Calculated properties

compound	space group	system	functional	remark	result	measured
Cs2NpBr6	No. 225	-	mTASK	not the ground state	maximum site-projected spin moment 3.450 Bohr magnetons	-
CrHfF6	I4/mmm	spins alternating (110) planes	r²SCAN	-	maximum site-projected spin moment 3.760 Bohr magnetons; ΔE vs. ferromagnetic start -1.45 meV per Cr atom	-
ReTe2Cl12	No. 2	uniaxial strain ∥ [001]: -2.4%	LDA	-	maximum site-projected spin moment 1.930 Bohr magnetons	-
MnReIr8	No. 83	moments aligned ↑↑↓	HSE06	-	maximum site-projected spin moment 3.909 Bohr magnetons	-
Cu2Cr3SbSe8	No. 166	parallel spins	HSE06	-	maximum site-projected spin moment 3.054 Bohr magnetons	-
Cs2KVBr6	No. 225	ferromagnetic (111) planes stacked antiferromagnetically	r²SCAN	-	maximum site-projected spin moment 1.962 Bohr magnetons	-
NiPbF6	No. 148	-	optB88-vdW	-	maximum site-projected spin moment 1.626 Bohr magnetons	-
cubic ZrCuF6	-	-	PBEsol+SOC	-	maximum site-projected spin moment 0.772 Bohr magnetons; max. abs. orbital moment on a single atom 0.120 Bohr magnetons	-
MgMn4Se2Te3	No. 119	ferromagnetic (110) planes stacked antiferromagnetically	HSE06	-	maximum site-projected spin moment 4.462 Bohr magnetons	-
KNp2Te6	No. 71	-	vdW-DF2	doubtful: the k-mesh, or the interpolation on it, may be too coarse	maximum site-projected spin moment 3.391 Bohr magnetons	-
CuP2CrSe6	No. 5	-	r²SCAN+rVV10	-	maximum site-projected spin moment 3.127 Bohr magnetons	-
MgCo2F6	No. 162	-	mTASK	-	maximum site-projected spin moment 2.833 Bohr magnetons	-
VTe	No. 63	uniaxial strain ∥ [100]: -1.2%	WC	-	maximum site-projected spin moment 1.877 Bohr magnetons	-
ReF6	R-3	-	r²SCAN	-	maximum site-projected spin moment 0.530 Bohr magnetons	-
MgMnF6	No. 225	AFM ↑↑↓↓	GGA-PBEsol	-	maximum site-projected spin moment 2.312 Bohr magnetons; energy relative to the ferromagnetically initialized state -3.204 meV per Mn atom	-
NiMoO4	Cmcm	spins up-down-up-down	GGA-PBEsol	-	maximum site-projected spin moment 1.468 Bohr magnetons; ΔE with respect to the FM-start solution -27.23 meV per Ni atom	NiMoO4 (C2/m): ordered moment = 1.45 μB (for Ni, 1.5 K, neutron powder diffraction)